At the r2SCAN level, ordered Si0.5Ge0.5 (P-6m2) (+1.5% biaxial strain in the (10-10) plane) (remark: without LO-TO splitting) shows a top optical phonon of 452 cm-1. As measured, Si0.5Ge0.5 (diamond-type random alloy, Fd-3m) has a highest zone-centre phonon of 490 cm⁻¹ (film, 300 K, Raman scattering).
At the PBEsol level, GdCoPbSi2 (Aem2) (at 10 GPa) shows a lattice constant a of 6.064 Å, a lattice constant b of 5.944 Å, a lattice constant c of 9.453 Å, a density of 9.349 g/cm³, a mean distance to the nearest neighbour of 2.353 Å and a shortest distance from Gd to its first shell of neighbours of 2.843 Å.
At the r2SCAN level, In2Cu2Sn3 (I4/mmm) shows an energy of formation of 0.2 eV/atom.
At the r2SCAN level, ZrTiMn2Co2 (C2221) (remark: doubtful: it includes the strain energy of another functional's geometry) shows an energy of formation of -0.2 eV/atom.